DFT results

According to r²SCAN, Ti3ON3 (space group I-43m, #217) has a rigidity modulus of 126 GPa and a Young's modulus of elasticity of 305 GPa.

At the GGA-PBEsol level, Ni2Pd6Te (space group Cmmm, #65) shows an average volume per atom of 15.2 Å^3/atom.

According to r²SCAN+U, Cu2FeAlO4 (space group R-3m) has a formation energy from the elements of -1.81 eV atom⁻¹.

At the r²SCAN level, Ba3RuO5 (space group Pnnm, #58) (nonmagnetic calculation) shows an average volume per atom of 16.4 Å^3/atom.

According to r²SCAN, BiTeS4 (space group P-1, #2) has a magnetic moment of 0.00 μB per atom.

According to r²SCAN, Mn4N3 (space group P4/mmm, #123) has an average volume per atom of 10.2 Å^3/atom.

In experiments on Si3N4 (P63), the formation enthalpy is -828 kJ/mol (powder, 298.15 K, fluorine combustion calorimetry). At the r²SCAN level, Si3N4 (space group R-3) shows a formation energy from the elements of -1.25 eV atom⁻¹.

At the r²SCAN+rVV10 level, Co2FeRuS5 (space group I-4m2, #119) shows an average volume per atom of 15.8 Å^3/atom.